First-principles data

We ran HSE06@PBE on a two-dimensional crystal of SnSe (biaxial in-plane strain ε = -2%) and found that its calculated Eg (direct) is 1.030 eV.

When TiSi6C7 (R3m) (uniaxially strained by +1.5% along [0001]) is calculated with rSCAN, the calculated Eg (direct) is 1.623 eV.

When Ga4TeSe2S (R3m) (-2.25% uniaxial deformation along [11-20], cell otherwise fixed) is calculated with PBE+D3(BJ), the calculated Eg (direct) is 0.231 eV.

We ran GFN1-xTB (tight binding) on cubic BAs (F-43m) and found that its calculated Eg (direct) is 3.499 eV. In the lab, it shows a smallest direct gap of 4.12 eV (298 K, ellipsometry).

When hexagonal CsMgCl3 (P63/mmc) (-0.5% (0001) biaxial strain) is calculated with r2SCAN+D4, the calculated Eg (direct) is 5.913 eV. When unstrained CsMgCl3 (P63/mmc) is measured, the band gap is 8.5 eV.

When wurtzite AlN (under biaxial strain of +1.5% in the (0001) plane, other dimensions fixed) is calculated with GLLB-SC, the calculated Eg (direct) is 6.007 eV. Measurements on unstrained AlN (wurtzite, P63mc) find a band gap of 6.28 eV (300 K).

We ran PBE0@PBE on InGa3Al2P6 (P-4m2) and found that its calculated Eg (direct) is 2.783 eV.

When Sc2In3Al3N8 (Cmm2) (+2.25% [100]/[001] shear strain) is calculated with DFT-LDA, the calculated Eg (direct) is 1.870 eV.

When KLiH2S2 (P-4m2) (at 8 gigapascals) is calculated with GW (G0W0 from LDA), the calculated Eg (direct) is 4.436 eV.

When SnSiS4 (I-4) (same cell size and shape as SnGeS4) is calculated with PBE0@PBE, the calculated Eg (direct) is 4.056 eV.

When Li3SbO4 (I4/mmm) is calculated with HSE06 hybrid DFT, the calculated Eg (direct) is 3.908 eV.

We ran DFT (PBEsol) on NaBrF (I4/mmm) and found that its calculated Eg (direct) is 1.119 eV.

We ran GW (G0W0 from PBE) on ScInGaN3 (P3m1) (uniaxially strained by +2.25% along [1-100]) and found that its calculated Eg (direct) is 1.210 eV.

We ran HSE06@PBE on NaAgLi2H8N4 (C2) (+1.2% uniaxial strain along [001]) and found that its calculated Eg (direct) is 4.112 eV.

We ran HSE03 on Rb2Cs2PI (R-3m) (remark: doubtful: the step to a band edge, which was taken from another method's bands, may not hold here) and found that its calculated Eg (direct) is 0.564 eV.

When Ga3AlP3Sb (Pmm2) is calculated with HSE06 hybrid DFT, the calculated Eg (direct) is 1.465 eV.